Computed values

Au3PS4 [I-42m] | optB88-vdW (remark: doubtful: it includes the strain energy of another functional's geometry) | energy of formation: -0.01 eV/atom
Ga₂In₂Te₅Se [P1] | AM05 | calculated smallest direct gap: 0.616 eV
MgSbS₂I [C2/m], on the lattice of MgSbSe2I | DD-r2SCANH | calculated smallest direct gap: 2.066 eV
Y₄Sn₅Ge [C2/m] | PET-MAD-S 1.6 (machine-learned potential) | energy of formation: -0.70 eV/atom
Mo3S5Se [R3], on the lattice of Sn3S5Se | r2SCAN+rVV10 | mean distance to the nearest neighbour: 2.421 Å | mean distance from the Mo site to its 6 nearest neighbours: 2.558 Å
HfZrMoTiO₈ [P222] | vdW-DF-cx | largest spin moment on one atom: 1.475 μB
rammelsbergite (nickel diarsenide), +1.5% biaxial strain in the (001) plane | DFT (r2SCAN) | longest distance from Ni to its first shell of neighbours: 2.393 Å | strain normal to the (001) plane: -1.475 %
Cu6SnWS8 [F-43m] | MACE-MPA-0 (machine-learned potential) | bulk modulus: 55 GPa
Ge₃Si₇ [Cm] | DFT (r2SCAN) (remark: doubtful) | mean electron mass: 0.26 m_e
Zr₂Pt₆B [Fm3̄m] | optB88-vdW | volume: 16.0 Å³/atom
C₁₂H₁₂I₄CuN₂ [P1̄] | BEEF-vdW (remark: doubtful: a missing or small moment may come from starting with too little spin, or none) | density of states within about 0.4 eV of the Fermi level: 0.148 states/eV per atom
TiZrO₄ [C2/m] | v2-sregTM (remark: doubtful) | mean electron mass: 3.54 m_e
PtPd₄Cu₃ [Pmmm], on the lattice of PtAu4Cu3 | vdW-DF-cx | density of states within about 0.2 eV of the Fermi level: 0.951 states/eV per atom
Hf₃Ti₂C₂N₃ [R3m] | MACE-MPA-0 (machine-learned potential) | elastic constant C44: 172.3 GPa | Poisson's ratio (Hill average): 0.228 | longitudinal speed of sound in a polycrystal: 6.816 km/s | transverse speed of sound in a polycrystal: 4.045 km/s | elastic Debye temperature: 597.3 K; vs experimental value: Hf3Ti2C2N3 (alloy, Fm-3m): Poisson's ratio = 0.2 (sound velocity)
TaRuCoGa [F4̄3m], -2% biaxial strain in the (111) plane | PBEsol+SOC | net moment: 0.23 μB/atom
Mn₃Fe₂Co₂ [Fmmm], at 1.5 GPa | DFT-PBEsol | density of states within about 0.2 eV of the Fermi level: 1.600 states/eV per atom | spin polarisation near the Fermi level: 8.12 % | largest spin moment on one atom: 2.230 μB
NbW5Mo2 [P4/mmm] | DFT (r2SCAN) | calculated band gap: 0.00 eV
HfSi₆C₇ [Imm2] | DFT-PBEsol | mean electron mass: 0.37 m_e
Li₈Ge [I4/mmm] | PET-OMAD-S (machine-learned potential) | elastic constant C11: 35.45 GPa | elastic constant C12: 2.14 GPa | elastic constant C13: 9.47 GPa | elastic constant C33: 52.64 GPa | elastic constant C44: 11.14 GPa
Rb₄CsH₅ [R3̄m] | DFT (r2SCAN) (remark: doubtful) | mean electron mass: 0.55 m_e
BaAg₂Ga₃ [P6/mmm] | DFT-PBEsol (remark: without LO-TO splitting) | top optical phonon: 185 cm-1
BaZnSb₂ [P4/nmm], +1.6% biaxial strain in the (001) plane | hybrid DFT (HSE06) | energy relative to the unstrained cell: 4.530 meV/atom | mean in-plane stress, positive in tension: 1.436 GPa
IrCo₅Ni₄ [P3m1], at 2.5 GPa | DFT-PBEsol | net moment: 1.10 μB/atom
Sr₂Ca₂AsBiO [I4mm], +3% biaxial strain in the (110) plane | HLE17 | onset of strong absorption (10 per μm): 2.174 eV | reflectance at 589 nm: 30.87 % | refractive index at 589 nm: 3.457 | refractive index at 193 nm: 1.028 | extinction coefficient at 193 nm: 1.633